monoclinic Bi<sub>3</sub>Pd<sub>3</sub>Ca (C2/m) | r2SCAN meta-GGA | volume: 23.5 Å³/atom
orthorhombic Al<sub>2</sub>CoSc<sub>8</sub> (Immm) | r2SCAN meta-GGA | volume: 21.1 Å³/atom
CaO (Pm-3m) | r2SCAN meta-GGA | volume: 12.2 Å³/atom; vs lab value: CaO (Fm-3m): volume 13.92 Å³/atom (298 K, diffraction)
orthorhombic CuRh<sub>2</sub>Ni<sub>3</sub> (Fddd) | r2SCAN meta-GGA | volume: 11.9 Å³/atom